Simulation summary

## ordered BaZr$_{0.5}$Ti$_{0.5}$O$_{3}$ (space group P4/mmm, no. 123), +0.5% uniaxial strain along [001]
DFT-PBEsol results
energy relative to the unstrained cell: 0.243 meV/atom
uniaxial stress, positive in tension: 1.355 GPa

## ordered SnZr$_{0.5}$Ti$_{0.5}$O$_{3}$ (space group P4mm, no. 99), at 8 GPa
DFT-PBEsol results
computed smallest direct gap: 2.098 eV

## delta′-Ti$_{2}$N, +0.75% biaxial strain in the (001) plane
PET-MAD-S 1.6 (machine-learned potential) results
volume: 12.7 Å³ per atom
experiment: unstrained Ti2N (I41/amd): volume = 12.58 Å³/atom (diffraction)

## GaVTe$_{4}$ (space group P$\bar{6}$m2, no. 187)
PBE+D3(BJ) results
lattice constant a: 3.683 Å
lattice constant c: 12.73 Å
density: 7.006 g/cm³
mean distance to the nearest neighbour: 2.757 Å

## TlPbI$_{3}$ (space group Pm$\bar{3}$m, no. 221)
DFT-PBE results
mean electron effective mass: 0.17 electron masses

## KFeSe$_{2}$ (space group C2/c, no. 15)
DFT-PBEsol results
volume: 25.6 Å³ per atom

## AgSb$_{2}$Au (space group Cmmm, no. 65)
DFT (LDA) results
formation energy: 0.23 eV per atom

## SrMg2F6 (space group P-3m1)
revPBE+D3(BJ) results
hole mass (harmonic mean over directions): 3.211 m_e

## Ge5SiN8 (space group F-43m)
DFT-PBE results
remark: without LO-TO splitting
highest zone-center phonon frequency: 826 cm⁻¹

## IrPdGe$_{2}$ (space group P2$_{1}$, no. 4)
PET-OMat-S (machine-learned potential) results
volume: 15.5 Å³ per atom

## HfSi$_{2}$N$_{4}$ (space group Cc, no. 9)
HSE06@PBE results
computed smallest direct gap: 3.320 eV

## α′-Ga$_{2}$S$_{3}$ (space group Cc, no. 9)
PET-OMAD-S (machine-learned potential) results
volume: 21.2 Å³ per atom
experiment: volume = 21.34 Å³/atom (294 K, diffraction)

## MgCuZn (space group Imma), +3% uniaxial strain along [100], other dimensions held
DFT-PBEsol results
computed band gap: 0.00 eV

## In$_{5}$AlP$_{6}$ (space group P$\bar{4}$m2, no. 115), at 6 GPa
GLLB-SC results
hole mass (harmonic mean over directions): 0.256 m_e

## ordered Ba$_{0.5}$Sr$_{0.5}$VO$_{3}$ (space group P$\bar{6}$m2, no. 187), spins ferromagnetic
DFT-PBEsol results
remark: doubtful
density of states within about 0.2 eV of the Fermi level: 0.456 states/eV per atom
spin polarisation near the Fermi level: 74.46 %

## Ni4N (space group Pm-3m), +0.5% biaxial strain in the (110) plane
DFT (LDA) results
volume: 9.7 Å³ per atom